First-principles data

Within PET-OMAD-S (machine-learned potential), MoSi2-type OsAl₂ is found to have a volume of 13.8 Å³/atom.
orthorhombic Zr₂ScPt₃Pd₃In₃ (Imm2) was studied in MACE-MPA-0 (machine-learned potential), where its volume equals 18.2 Å³/atom.
orthorhombic yttrium oxide iodide (YOI) (Pmmn) was studied in rVV10, where its volume equals 27.1 Å³/atom.
Within r²SCAN, orthorhombic sodium tetrachlorozincate (Na₂ZnCl₄) (Cmmm) is found to have a volume of 23.6 Å³/atom.
Within rigid-ion Morse (force field), rock-salt SrO (Fm-3m) (+1.6% biaxial strain in the (001) plane) is found to have a volume of 17.5 Å³/atom. In experiments on unstrained SrO (Fm-3m), the volume is 17.19 Å³/atom (298 K, diffraction).
Within r²SCAN, GeSi3 (P2/m) is found to have a volume of 20.7 Å³/atom.
orthorhombic Mg₂CdHgSSe₃ (Amm2) was studied in LAK, where its volume equals 27.7 Å³/atom.
Within r²SCAN+rVV10, orthorhombic lanthanum orthoniobate (LaNbO₄) (Cmc2₁) is found to have a volume of 13.5 Å³/atom. In the lab, LaNbO4 (C2/c) shows a volume of 13.85 Å³/atom (diffraction).
Within r²SCAN, Ni3SnN (Pm-3m) (-1.5% biaxial strain in the (111) plane) is found to have a volume of 11.5 Å³/atom.
Within r²SCAN, Ba2LuPO6 (Fm-3m) (+1.6% biaxial strain in the (001) plane) is found to have a volume of 12.9 Å³/atom.
Lu2WMo (P4mm) was studied in r²SCAN, where its volume equals 21.4 Å³/atom.
Within GGA-PBEsol, tetragonal In₃As₂N (I4̄m2) is found to have a volume of 23.3 Å³/atom.
Within HSE06+D3(BJ), trigonal PtTiNb₂S₈ (P3m1) ((0001)-plane biaxial strain: +1.2%) is found to have a volume of 18.2 Å³/atom.
tetragonal HfZrLiZn (P4mm) was studied in GGA-PBEsol, where its volume equals 17.6 Å³/atom.
Within rVV10, rhombohedral Na₂MoBr₆ (R3̄) (uniaxial strain ε = -4.5% along [112̄0]) is found to have a volume of 28.0 Å³/atom.
Within LDA, trigonal TiMo₃S₅Te₃ (P3m1) is found to have a volume of 19.5 Å³/atom.
hexagonal RbZnAs (P6̄m2) was studied in vdW-DF3-opt2, where its volume equals 27.9 Å³/atom.
VRh7 (Fm-3m) was studied in HSE, where its volume equals 13.4 Å³/atom.
orthorhombic PbGa₂Te₄ (Cccm) was studied in GGA-PBEsol, where its volume equals 30.9 Å³/atom.
Within PET-OMAD-S (machine-learned potential), CaZrPbO5 (P-1) is found to have a volume of 14.1 Å³/atom.
rhombohedral Ti₂SnN (R3̄m) was studied in HSE, where its volume equals 14.5 Å³/atom.
Within SevenNet-l3i5 (machine-learned potential), rhombohedral Sr₂Pd₃Ge (R3̄m) is found to have a volume of 20.9 Å³/atom.
Within AM05, tetragonal TaGa₂ (P4/mmm) is found to have a volume of 20.1 Å³/atom.
Within r²SCAN, orthorhombic InAlPAs (Pmc2₁) is found to have a volume of 24.2 Å³/atom.
trigonal Ge₃Si₂C (P3m1) ((101̄0)-plane biaxial strain: +0.5%) was studied in SG4, where its volume equals 18.0 Å³/atom.
Within GGA-PBEsol, CsRbAu2O4 (Amm2) (at 2 GPa) is found to have a volume of 20.9 Å³/atom.
Within PET-MAD-S 1.6 (machine-learned potential), hexagonal LiAuTe (P6₃mc) is found to have a volume of 22.2 Å³/atom.
tetragonal RbKLi₂Se₂ (P4mm) ((110)-plane biaxial strain: -3%) was studied in MS1, where its volume equals 24.7 Å³/atom.
Within PET-MAD-S 1.6 (machine-learned potential), In3AlAs4 (Pm) is found to have a volume of 26.9 Å³/atom.
tetragonal Hf₂Ni₂GaSb (I4̄2d) was studied in GGA-PBEsol, where its volume equals 17.4 Å³/atom.
Within HSE, quaternary Heusler MnCoNiSn ((001)-plane biaxial strain: +1%) is found to have a volume of 14.2 Å³/atom.
tetragonal YCo₂Si₂ (I4/mmm) was studied in r²SCAN, where its volume equals 14.4 Å³/atom.